| Crystal | Space group | System | Method | Volume per atom [Å3/atom] | measured |
|---|---|---|---|---|---|
| PbCu₂SiS₄ | Pmn2₁ | - | HSE06 | 20.9 | - |
| K₂AlNbO₅ | Ima2 | NM calculation | r2SCAN | 13.8 | - |
| ordered Ga₀.₂₅Al₀.₇₅As₀.₅P₀.₅ | C2 | - | HSE06 | 21.7 | - |
| zinc blende BAs | - | - | r2SCAN | 13.7 | volume 13.63 Å³/atom (diffraction) |
| Hf₂Nb₂Ge₂C₃ | P3̄m1 | - | r2SCAN | 14.0 | - |
| Na₃CuAl₄O₈ | P1 | - | r2SCAN | 11.9 | - |
| Zn₂In₂S₅ | P3̄m1 | - | r2SCAN+rVV10 | 22.3 | Zn2In2S5 (R3m): volume 22.00 Å³/atom (diffraction) |
| Ta3Re2 | I4/mmm | no spin | r2SCAN | 16.5 | - |
| HfGe₂O₆ | P4₂/mnm | - | r2SCAN | 10.4 | - |
| ordered Li₂CdSn₀.₅Ge₀.₅O₄ | Pm | - | HSEsol | 11.9 | - |
| RbBa₂Pt₈ | R3m | - | r2SCAN | 21.7 | - |
| FeTiN₂ | P4/nmm | - | r2SCAN | 9.5 | - |
| La₂Mn₃O₉ | P3̄c1 | - | r2SCAN | 11.4 | - |
| Cu3SbS4 | Pmn21 | - | r2SCAN | 19.4 | Cu3SbS4 (I-42m): volume 19.49 Å³/atom (diffraction) |
| ordered Ta₀.₅Nb₀.₅N | P6̄ | - | r2SCAN | 11.4 | - |
| Au₄Ti₁₁N₈ | R3̄m | - | r2SCAN | 11.9 | - |
| CsZnAlTe₃ | P222₁ | - | HSE06+D3 | 32.3 | - |
| Mg₂CdS₃ | P3m1 | - | r2SCAN | 18.5 | - |
| La₂CoGaO₆ | R3̄ | - | r2SCAN+U | 11.4 | - |
| SrPt5Si | P4/mmm | - | r2SCAN | 17.1 | - |
| Al₃O₄ | P2₁/m | - | r2SCAN+rVV10 | 10.1 | - |
| ordered W₀.₅Mo₀.₅NiP₂ | P6̄m2 | - | r2SCAN | 13.4 | - |
| ordered RbScTe₁.₅S₀.₅ | R3m | - | r2SCAN+rVV10 | 30.9 | - |
| Na₂B₅C₂N₃ | C2/c | - | r2SCAN | 10.9 | - |
| BiW₂Se₃SBr₂Cl | P1 | - | r2SCAN | 26.5 | - |
| BaZrSn | P4/nmm | - | r2SCAN+rVV10 | 33.1 | - |
| PbAl₄O₈ | C2/m | - | r2SCAN | 10.9 | - |
| CeCuZn₇Co₁₅S₃₂ | R3m | - | r2SCAN | 16.1 | - |
| SrIn₂I₈ | C2/m | - | optB86b-vdW | 44.7 | - |
| CsK₂VSe₄ | Pnma | - | r2SCAN+rVV10 | 32.1 | - |
| RbCuHfSeS₂ | Cmcm | - | r2SCAN | 23.8 | - |
| Nb₄Sb₃Se₄S₄ | P1̄ | - | r2SCAN+rVV10 | 23.6 | - |